ordered In₀.₂₅Ga₀.₂₅Al₀.₅N (I4̄, no. 82)
functional: GW (G₀W₀@PBE)
calculated direct band gap: 3.276 eV

AlBaGeH (P3m1, no. 156), [0001] axis strained uniaxially by -0.8%
functional: r2SCAN
calculated direct band gap: 1.435 eV

lithium hexafluorotantalate (R3̄, no. 148)
functional: r2SCAN
calculated direct band gap: 6.924 eV

AlSc₂N₃ (I4/mmm, no. 139)
functional: HSE06
calculated direct band gap: 1.422 eV

InNaSe₂ (I4/mcm, no. 140)
functional: SCAN
calculated direct band gap: 1.988 eV

Ruddlesden-Popper Sr2TiO4 (I4/mmm), -3% biaxial strain in the (001) plane, other dimensions held
functional: r2SCAN
calculated direct band gap: 2.733 eV

B1 strontium monoselenide
functional: GW (G₀W₀@PBE)
calculated direct band gap: 4.129 eV
expt.: smallest direct gap = 4.47 eV (NaCl type, single crystal, 2 K, direct gap at X point)

MgZnSe2 (R-3m), -3.6% uniaxial strain along [0001]
functional: PBEsol
calculated direct band gap: 0.487 eV

rock salt lead(II) telluride, biaxially strained by +2.25% in the (001) plane, cell otherwise fixed
functional: TASK
calculated direct band gap: 1.657 eV
expt.: unstrained PbTe (rocksalt, Fm-3m): smallest direct gap = 0.32 eV (300 K)

cubic potassium tantalum oxide, +1% isotropic strain within the (001) plane
functional: GW (G₀W₀@PBE)
calculated direct band gap: 4.023 eV
expt.: unstrained KTaO3 (Pm-3m): smallest direct gap = 4.35 eV (single crystal, spectroscopic ellipsometry)

B1 lithium chloride, biaxially strained by +3% in the (110) plane, cell otherwise fixed
functional: PBE
calculated direct band gap: 6.033 eV
expt.: unstrained LiCl (Fm-3m): band gap = 9.5 eV (approximate, exciton absorption not clearly separated, optical absorption)

cubic barium difluoride, -2% isotropic strain within the (111) plane
functional: B3LYP
calculated direct band gap: 9.308 eV
expt.: unstrained BaF2 (fluorite, Fm-3m): smallest direct gap = 11.0 eV (single crystal, Γ15-Γ1 interband transition, above exciton peak, reflection spectra)

layered RhLiO₂, [112̄0] axis strained uniaxially by +0.8%
functional: r2SCAN
calculated direct band gap: 1.917 eV

2H-carborundum, +1.5% isotropic strain within the (101̄0) plane
functional: HSE06@PBE
calculated direct band gap: 5.009 eV
expt.: unstrained SiC (3C, F-43m): smallest direct gap = 6.0 eV (298 K)

B3 aluminium arsenide, under 1 GPa
functional: GW (G₀W₀@PBE)
calculated direct band gap: 3.073 eV
expt.: AlAs (F-43m) at ambient pressure: smallest direct gap = 3.13 eV (Gamma-Gamma)

Hf₂N₂S (P3̄m1, no. 164), under 3 GPa
functional: PBEsol
calculated direct band gap: 1.883 eV